Computed values

PET-OMAD-S (machine-learned potential) run on Ga3V3N8 [P-6], -1% biaxial strain in the (0001) plane finished: V/N = 13 Å³ per atom
MACE-MPA-0 (machine-learned potential) run on Cs3BrI2 [P4/mmm, no. 123], (001) plane strained biaxially by +1.5% finished: V/N = 49 Å³ per atom
MACE-MPA-0 (machine-learned potential) run on Hf3TiO8 [P2/m], +0.5% biaxial strain in the (100) plane finished: V/N = 12 Å³ per atom
MACE-MPA-0 (machine-learned potential) run on Si3Ge3N8 [R3, no. 146], uniaxial strain ε = +4.5% along [0001] finished: V/N = 11 Å³ per atom
PBE+D3(BJ) run on zinc-blende ZnSe finished: V/N = 23 Å³ per atom; vs measured: volume = 22.76 Å³/atom (diffraction)
DFT (r2SCAN) run on RuNiSi4 [R-3m], at 2.5 GPa finished: V/N = 14 Å³ per atom
DFT (PBE) run on face-centered cubic Ag finished: V/N = 18 Å³ per atom; vs measured: volume = 16.87 Å³/atom (diffraction)
revPBE run on MgCdSe2 [P3m1, no. 156] finished: V/N = 29 Å³ per atom
MACE-MPA-0 (machine-learned potential) run on zinc-blende InN finished: V/N = 16 Å³ per atom; vs measured: InN (P63mc): volume = 15.39 Å³/atom (diffraction)
MACE-MPA-0 (machine-learned potential) run on Na3H6TaO7 [R3] finished: V/N = 10 Å³ per atom
DFT (r2SCAN) run on In4Ga2AsSb5 [P3m1, no. 156] finished: V/N = 32 Å³ per atom
MACE-MPA-0 (machine-learned potential) run on Ta3Co3Ge2Si [P-6, no. 174] finished: V/N = 14 Å³ per atom
PET-OMAD-S (machine-learned potential) run on ZrPtSi2 [Pmc2_1, no. 26], uniaxial strain ε = -2% along [010] finished: V/N = 16 Å³ per atom
SCAN run on PbGe9 [R3m, no. 160] finished: V/N = 25 Å³ per atom
DFT (PBEsol) run on VS2 [Pbcn, no. 60] finished: V/N = 16 Å³ per atom
MACE-MPA-0 (machine-learned potential) run on Pt3Pd2Ni3Si4 [Pm, no. 6], uniaxial strain ε = +1% along [001] finished: V/N = 13 Å³ per atom
GFN1-xTB (tight binding) run on Al3GaP4 [P-43m, no. 215], uniaxial strain ε = +0.75% along [001] finished: V/N = 22 Å³ per atom
DFT (PBE) run on Cu4AlGa3O8 [P-3m1, no. 164], (0001) plane strained biaxially by -1.2% finished: V/N = 11 Å³ per atom
DFT (PBEsol) run on TaNbC2 [R-3m], +2.25% uniaxial strain along [0001] finished: V/N = 11 Å³ per atom
PET-MAD-S 1.6 (machine-learned potential) run on Cs2Te [P6_3/mmc, no. 194] finished: V/N = 47 Å³ per atom
DFT (PBE) run on In6GaAlN8 [Pm], -1.5% biaxial strain in the (001) plane finished: V/N = 15 Å³ per atom
PET-MAD-S 1.6 (machine-learned potential) run on Os4Hg3Si3 [C2/m, no. 12] finished: V/N = 17 Å³ per atom
DFT (PBE) run on CuGaBTe4 [I-4, no. 82], uniaxial strain ε = -3% along [001] finished: V/N = 26 Å³ per atom
r²SCAN+D4 run on CdSe [P6_3mc, no. 186] finished: V/N = 29 Å³ per atom